Calculated properties

When SnGe [C2/m] (+4.5% (010) biaxial strain) is calculated with GFN1-xTB (tight binding) (remark: without LO-TO splitting), the ω_max(Γ) is 208 1/cm.

When SnGe2SiO8 [Imm2] is calculated with rigid-ion Morse (force field), the G_VRH is 74.65 GPa and the Hill Young's modulus E_H is 204.6 GPa.

We ran DFT (PBEsol) on RuCo2NiSi4 [R-3m] and found that its D(E) averaged from about 0.2 eV below to about 0.2 eV above E_F is 0.389 states/eV per atom.

When ScInN2 [R-3m] is calculated with DFT-LDA, the computed bandgap energy is 1.8 eV.

We ran DFT (PBEsol) on Ca6BiPbN2 [Fm-3m] and found that its mean atomic volume is 23 A^3/atom.

As measured, CdTe (F-43m) has a volume of 34.01 Å³/atom (diffraction). When CdTe [P6_3/mmc] is calculated with SevenNet-0 (machine-learned potential), the mean atomic volume is 29 A^3/atom.

When Mo6AlSn [Pm-3] is calculated with PET-MAD-S 1.6 (machine-learned potential), the compression modulus is 192 GPa.

When a two-dimensional structure of ZrS2 (isotropic in-plane strain of +2%) is calculated with MACE-MPA-0 (machine-learned potential) (remark: without LO-TO splitting), the ω_max(Γ) is 299 1/cm.

We ran hybrid DFT (HSE06) on ZrTi3O8 [P1] and found that its computed bandgap energy is 3.8 eV.

We ran DFT-LDA on Li2NbOsSe6 [R3] and found that its mean atomic volume is 19 A^3/atom.

When HfTiVN3 [I4mm] (+2.4% (001) biaxial strain, out-of-plane dimension fixed) is calculated with rev-vdW-DF2, the D(E) averaged from about 0.2 eV below to about 0.2 eV above E_F is 0.580 states/eV per atom.

We ran AM05 on Mn2Fe2PdNi3 [Pmmm] (-1.5% uniaxial strain along [010]) and found that its net spin moment is 1.8 μB per atom.

When gamma-TiCu (at 8 gigapascals) is calculated with DFT (PBE), the volume change is -5.303 %.

We ran DFT (PBEsol) on LaMnSi2 [Cmcm] and found that its distance from manganese to the furthest atom in its first coordination sphere is 2.381 Å.

When SrFCl [P4/nmm] (at the lattice parameters of SrFBr) is calculated with DFT (PBE) (remark: without LO-TO splitting), the ω_max(Γ) is 281 1/cm.

We ran PBE+U on Pb2SnTiO6 [Fm-3m] (remark: doubtful) and found that its reciprocal of the direction-averaged inverse hole effective mass is 1.532 m_e.